Simulation summary

Formula	Space group	System	Theory	Remark	Result	experimental value
wolframite-type NiMoO4	-	La substitutional on Mo, substitution level 1/4	LDA	not the ground state	net spin magnetisation per cell 4.995 Bohr magnetons; highest spin magnetic moment among all atomic sites 1.469 Bohr magnetons	-
TaRu3	R-3m	(0001) surface, 15.4 Å film	r²SCAN	-	workfunction 4.59 eV	-
NaAgC2	P4/mmm	-	PET-OMAD-S (machine-learned potential)	without LO-TO splitting	highest phonon wavenumber at q = 0 (without LO–TO splitting) 1976 cm-1	highest zone-centre phonon = 1965 cm⁻¹ (powder, Raman)
Hf3Ni4Ge2Si2	C2/m	-	r²SCAN	-	unit cell dimension a 7.464 Å; unit cell dimension b 12.72 Å; lattice constant c 3.846 Å	-
YNi3	C2/m	Ta substitutional on Y (16-fold site), substitution level 1/9	PET-OMat-S (machine-learned potential)	-	energy of substitution 0.98 eV	-
CoPd	R-3m	(10-11) face, 9.1 Å thick	LDA	-	workfunction 5.04 eV	-
Sc2Pd	Fd-3m	Hf substitutional on Sc (14-fold site), substitution level 1/16	vdW-DF3-opt1	-	energy of substitution 0.36 eV	-
D019 WCo3	P63/mmc	Ga substituting for Co, 16.7% Ga	LDA	-	average DOS within approximately ±0.4 eV of the Fermi level 0.901 states/eV per atom; net spin magnetisation per cell 0.000 Bohr magnetons; highest spin magnetic moment among all atomic sites 0.000 Bohr magnetons	-
In2GeSiO7	Cm	-	RS-DDH	-	calculated largest eigenvalue gap in the neighborhood of the Fermi level 5.445 eV; calculated energy gap between occupied and unoccupied states 5.445 eV	-
LaAg3In2	P63/mmc	neutral La-on-In antisite, 36-atom cell	r²SCAN	-	mean radial shift ⟨Δr⟩ of the defect's first neighbours (negative if inward) 0.098 Å; maximum displacement of a host atom from its unrelaxed position 0.174 Å	-
LaCu2GaSn	P4/nmm	(100) face, 10.9 Å thick	HSE06	-	average DOS within approximately ±0.2 eV of the Fermi level 0.486 states/eV per atom	-
HgGeF6	R-3	neutral F vacancy, 32-atom cell, from the pure elements	r²SCAN	-	ΔE_f 4.10 eV	-
FeZn2	Cmcm	(001) face, 10.5 Å thick	r2SCAN+rVV10	-	magnetic moment 0.89 μ_B/atom	-
Hf4TiC5	I4/m	-	GGA-PBEsol	-	E_form -0.96 eV atom⁻¹	-
V2Mo7	P-3m1	neutral N interstitial, 36-atom supercell, Mo-rich conditions	HSE06	doubtful: it includes the strain energy of another functional's geometry	ΔE_f -0.49 eV	-
PdIn	C2/m	-	HSE06	-	average DOS within approximately ±0.4 eV of the Fermi level 0.307 states/eV per atom	-
Ta3W2Mo3	R-3m	-	r²SCAN	-	unit cell dimension a 9.069 Å; lattice constant c 5.534 Å	-
TiWRh3Co3	P-4m2	neutral Rh-on-Ti antisite, 32-atom cell	HSE06	-	average DOS within approximately ±0.4 eV of the Fermi level 0.557 states/eV per atom	-
ordered Hf0.5Zr0.5SeTe	P3m1	In substitutional on Zr (site 1 of 2), substitution level 1/6	rev-vdW-DF2	-	average DOS within approximately ±0.4 eV of the Fermi level 0.256 states/eV per atom	-
Ir2Co	C2/m	(100) face, 18.6 Å thick	BLYP	doubtful: it includes the strain energy of another functional's geometry	specific surface energy 2.20 J/m²	-
ordered Cd0.8Zn0.2O	R3m	Cu substitutional on Zn, substitution level 1/4	GGA-PBEsol	-	calculated energy gap between occupied and unoccupied states 0.000 eV	-
EuHg3	P63/mmc	(0001) face, 7.6 Å thick	GGA-PBEsol	not the ground state; doubtful	average DOS within approximately ±0.2 eV of the Fermi level 1.051 states/eV per atom	-
B4CO4	I-4	(110) face, 4.0 Å thick	HSE06	-	calculated min. direct gap 5.522 eV	-
Li2MnF5	C2/c	neutral Mn vacancy, 32-atom cell	DD-r2SCANH	-	calculated largest eigenvalue gap in the neighborhood of the Fermi level 5.222 eV; calculated energy gap between occupied and unoccupied states 5.222 eV; net spin magnetisation per cell 3 Bohr magnetons; highest spin magnetic moment among all atomic sites 2.729 Bohr magnetons	-
In3Te	P4/mmm	(110) face, 5.6 Å thick	GGA-PBEsol	-	specific surface energy 0.34 J/m²	-
PdAu	C2/m	neutral Pd vacancy, 36 atoms/cell	HSEsol	-	average DOS within approximately ±0.4 eV of the Fermi level 0.469 states/eV per atom	-
ZrSn4S10	C2/m	sheet, 1 layer	r2SCAN+D3(BJ)-ATM	-	E_vac − E_VBM 6.97 eV	-
LiMg3W2Pd18	I4mm	-	MACE-MPA-0 (machine-learned potential)	-	isotropic shear modulus μ (Hill approximation) 59.93 GPa; E_Hill 156.9 GPa; frequency of the highest optical mode at Γ in the computed cell 316.1 cm-1; mixing energy relative to Mg2WPd9 and Li2WPd9 in the P4/mmm structure 0.262 meV per atom; Voigt-Reuss-Hill Poisson ratio ν_VRH 0.309; longitudinal wave speed c_L in a polycrystal 4.535 km s⁻¹	-
TlLaCu2Cl6	R-3	-	r²SCAN	-	E_form -1.52 eV atom⁻¹	-
Ca2Zn3Ga4Sn	C222	Cd substitutional on Zn (8-fold site), substitution level 1/9	r2SCAN+SOC	-	average DOS within approximately ±0.4 eV of the Fermi level 0.232 states/eV per atom	-
LiAuP2	C2/m	(010) face, 14.5 Å thick	HSEsol	-	workfunction 5.16 eV	-
In2AlBSb4	Cm	(010) face, 6.4 Å thick	PET-OMAD-S (machine-learned potential)	-	specific surface energy 0.41 J/m²	-